Computed values

According to PBEsol+D3, SrAu2GeSn [Imm2, No. 44] (remark: doubtful: it includes the strain energy of another functional's geometry) has an energy of formation of -0.5 eV/atom.

At the r2SCAN level, Sc4Pd3AuAg4 [Imm2] shows a volume of 18 Å³/atom.

According to rVV10, C2Cl4S2 [P2_1/c, No. 14] (remark: without LO-TO splitting) has a top optical phonon of 785 cm-1.

At the r2SCAN+D3(BJ) level, MoCu2Br6 [R-3, No. 148] ((0001) in-plane biaxial strain of +2.4%) shows a strain normal to the (0001) plane of -0.987 %.

At the r2SCAN level, Li2CdIn [F-43m] (on the lattice of Li2IrIn) shows a phonon-limited resistivity at 300 K of 5 μΩ cm.

At the PBEsol+SOC level, L21 AlFeCo2 (-3.6% strain along [001], no Poisson relaxation) shows a density of states within about 0.2 eV of the Fermi level of 0.338 states/eV per atom, a largest spin moment on one atom of 2.661 μB and a largest orbital moment on one atom, in size of 0.050 μB. Experiment gives CoFe0.5Al0.5 (Pm-3m) an ordered moment of 2.68 μB (film, 10 nm, for Fe, 300 K, XMCD sum rules).

According to HISS, Mg2C3 [C2/m] (-1.5% biaxial strain in the (100) plane) has a volume of 11 Å³/atom.

According to HSE06, Ga2InZr [I-4m2, No. 119] has an elastic constant C13 of 44.54 GPa, an elastic constant C33 of 186.9 GPa, an elastic constant C44 of 71.83 GPa, a Poisson's ratio (Hill average) of 0.215, a longitudinal speed of sound in a polycrystal of 5.057 km/s and a transverse speed of sound in a polycrystal of 3.048 km/s.

At the r2SCAN level, Nb2TaSb3 [Imm2, No. 44] shows a volume of 21 Å³/atom.

At the rVV10 level, Al2Te5 [Cmc2_1, No. 36] shows an energy of formation of -0.3 eV/atom.

According to HSE06+BSE, GaPO4 (gallium phosphate) [I-4, No. 82] has a binding energy of the lowest direct exciton of 1.405 eV, an energy of the lowest bright exciton of 6.139 eV and a refractive index at 589 nm with excitons of 1.607. Experimentally, GaPO4 (cristobalite type) has a refractive index of 1.56 (at 589 nm).

At the rVV10 level, TaMoS2Se2 [P-6m2, No. 187] shows an elastic constant C33 of 57.37 GPa, an elastic constant C44 of 9.73 GPa and a Poisson's ratio (Hill average) of 0.272.

At the MS-B86bl level, AuAgCo4Hf2 [I4/mmm, No. 139] shows a net moment of 0.2 μB/atom.

According to PBEsol, SnCuNiMg [F-43m, No. 216] has an elastic constant C44 of 76.11 GPa, a Drude plasma energy (mean over directions) of 6.496 eV, a resistivity times mean free path, ρλ (mean over directions) of 10.64 10⁻¹⁶ Ω m², a Poisson's ratio (Hill average) of 0.332, a longitudinal speed of sound in a polycrystal of 4.753 km/s and a transverse speed of sound in a polycrystal of 2.385 km/s.

At the PBEsol level, Ag2Si [Immm, No. 71] shows a bulk modulus of 116 GPa.

At the r2SCAN level, MgTe (magnesium telluride) [P4_2/mnm, No. 136] (at 0.5 GPa) shows a change in volume of -1.483 %.

At the r2SCAN level, Pd3Co [Pm-3m, No. 221] shows a lattice constant a of 3.848 Å and a mean distance from the Co site to its 12 nearest neighbours of 2.721 Å.

At the PET-OMat-S (machine-learned potential) level, CuRh3Mg4 [R-3m, No. 166] shows a lowest optical phonon at the zone centre (negative if imaginary) of 97.34 cm⁻¹.

According to HSE06, D019 Co3W [P6_3/mmc, No. 194] ((0001) in-plane biaxial strain of -2%) (remark: doubtful; without LO-TO splitting) has a top optical phonon of 357 cm-1.

At the PBEsol level, Sn2Ag [I4/mcm, No. 140] shows a density of states within about 0.2 eV of the Fermi level of 0.390 states/eV per atom.

At the PBEsol level, Sn3Pb7 [C2/m, No. 12] (under biaxial strain of +2% in the (001) plane, other dimensions fixed) (remark: without LO-TO splitting) shows a top optical phonon of 77 cm-1.

At the AM05 level, NaTiFeBiO6 [R3] shows a net moment of 0.2 μB/atom.

At the HISS+SOC level, NiPtTe4 [C2/m, No. 12] shows a computed band gap of 0.0 eV.

According to r2SCAN, TaSn2ScO6 [Amm2, No. 38] (remark: without LO-TO splitting) has a top optical phonon of 749 cm-1.

At the PBEsol level, ordered Ta0.5Nb0.5Mn [P4/mmm, No. 123] shows an elastic Debye temperature of 423.9 K.

According to HSE06, AuLaSe2 [Pnnm, No. 58] has a lattice constant a of 6.591 Å, a lattice constant b of 7.591 Å, a lattice constant c of 4.614 Å, a density of 7.105 g/cm³, a mean distance to the nearest neighbour of 2.590 Å and a shortest distance from La to its first shell of neighbours of 3.039 Å.

At the r2SCAN-L level, ZnSn2PbS4 [Cm, No. 8] ((100) in-plane biaxial strain of +3%) shows a volume of 26 Å³/atom.

According to DD-RSH-CAM, ZrGeO4 [I41/a] (+1.6% biaxial strain in the (100) plane) has a computed band gap of 7.1 eV.

According to PBEsol, ordered In0.5Ga0.5N [P-4m2, No. 115] (remark: doubtful: two programs disagree under PBEsol) has a lattice thermal conductivity along the c axis at 300 K of 74.31 W/(m K).

According to PBEsol+SOC, Zn6MoZr [P4/mmm, No. 123] has a computed band gap of 0.0 eV.

According to HSE06, Co3Ge [I4/mmm] has a density of states within about 0.2 eV of the Fermi level of 0.226 states/eV per atom, a spin polarisation near the Fermi level of 16.11 % and a largest spin moment on one atom of 1.794 μB.

At the PBEsol level, RhAu [P-6m2, No. 187] (same cell size and shape as IrRh) shows a density of states within about 0.2 eV of the Fermi level of 1.567 states/eV per atom, a spin polarisation near the Fermi level of -13.65 %, a largest spin moment on one atom of 0.270 μB, a Drude plasma energy (mean over directions) of 6.643 eV, a Drude plasma energy (in the basal plane) of 6.512 eV and a Drude plasma energy (along c) of 6.897 eV.